PBE+U predicts that hexagonal Cs$_{3}$Co$_{2}$F$_{9}$ in P6$_{3}$/mmc has a magnetic moment of 0.6 μB/atom.
GGA-PBE predicts that Pt6AgZn in P4/mmm has a density of states within about 0.2 eV of the Fermi level of 0.771 states/eV per atom.
rigid-ion Morse (force field) predicts that anatase-type tin dioxide (-3% biaxial strain in the (100) plane) has an energy relative to the unstrained cell of 28.91 meV/atom and a mean in-plane stress, positive in tension of -12.48 GPa.
GGA-PBE gives lonsdaleite silicon (-1.2% uniaxial strain along [1-100]) an energy relative to the unstrained cell of 1.542 meV/atom and a uniaxial stress, positive in tension of -1.991 GPa.
r2SCAN meta-GGA gives NiCu7 in C2/m (-1.2% biaxial strain in the (001) plane) a density of states within about 0.2 eV of the Fermi level of 0.363 states/eV per atom.
GGA-PBEsol gives MgZnO2 in R-3m a volume of 10 Å³/atom.
GGA-PBEsol predicts that rock-salt sodium bromide has a computed smallest direct gap of 4.076 eV. As measured, NaBr (Fm-3m) has a band gap of 7.1 eV.
PET-OMAD-S (machine-learned potential) gives orthorhombic Cd$_{7}$HgSe$_{6}$Te$_{2}$ in Amm2 a formation energy of -0.5 eV/atom.
GGA-PBE predicts that Ag6InAuS4 in R-3 has a hole mass (harmonic mean over directions) of 1.506 m_e.
GGA-PBEsol predicts that trigonal GePbCSn in P3m1 (remark: doubtful) has a density of states within about 0.4 eV of the Fermi level of 0.344 states/eV per atom.
PET-OMat-S (machine-learned potential) gives monoclinic In$_{2}$AlN$_{3}$ in C2/m a volume of 12 Å³/atom.
GGA-PBEsol gives rhombohedral Pb$_{2}$Si$_{3}$C$_{3}$Sn$_{2}$ in R3m (at 4 GPa) a volume of 18 Å³/atom.